Simulation summary

| Compound | Space group | Case | Functional | Remark | net magnetization [Bohr magnetons per atom] | expt. |
|---|---|---|---|---|---|---|
| Ge2NiRuSm | I-4m2, no. 119 | - | PBEsol+U | doubtful: the cell isn't fully relaxed | 1.06 | - |
| In3Mn2Ni | P4/mmm, no. 123 | - | PBEsol | - | 0.99 | - |
| pyrochlore Lu2Mn2O7 | - | 4 GPa | PBEsol | - | 0.55 | Lu2Mn2O7 (Fd-3m) at ambient pressure: saturation moment per atom 0.4727 μB (powder, 5 K, magnetization versus field) |
| Al3Co4Nb | I4/mmm, no. 139 | -1% isotropic strain within the (001) plane | r²SCAN | - | 0.28 | - |
| CoAgCu3 | R3m | -3% biaxial strain in the (0001) plane | BEEF-vdW | - | 0.32 | - |
| IrO6PtRa | P312, no. 149 | - | r²SCAN | - | 0.33 | - |
| HMnOI | Pmc21 | - | PBEsol | - | 0.00 | - |
| FeNiPt2 | P4/mmm, no. 123 | -1.5% isotropic strain within the (001) plane | WC | - | 1.19 | - |